Al4 S2 Se1 Te1 (No. 156), at 6 GPa; PBEsol+D3(BJ)+SOC; min. optical phonon freq. at Γ (imag. as negative) 41.86 cm^-1
Al3 In1 N4 (No. 221); r2SCAN; average electron effective mass 0.36 mₑ
beta-WP2; PBE; mean density of states in a window of roughly ±0.2 eV centred on EF 0.185 states/eV per atom
CdMgTe2 (P3m1); HSE06@PBE; calculated direct band gap 1.946 eV
Ba1 Bi2 Ca1 Ga2 (No. 10), -1.2% axial strain in the [100] direction; PBEsol; calculated band-gap energy 0.00 eV
Ag1 As1 Cl1 Ni1 (No. 160); SevenNet-0 (machine-learned potential) (remark: doubtful: it relaxed to a cell whose proportions differ from the given one's by over 8%); atomic volume 17.9 Å^3/atom
Pb2MoO5 (C2/m), -1% uniaxial strain along [010]; HSE06@PBE; calculated band-gap energy 3.89 eV [observed: unstrained Pb2MoO5 (C2/m): band gap = 4.25 eV (single crystal, optical absorption edge)]
Al2 Bi1 O6 Sc1 (No. 155); PBE; formation energy per atom -2.55 eV/atom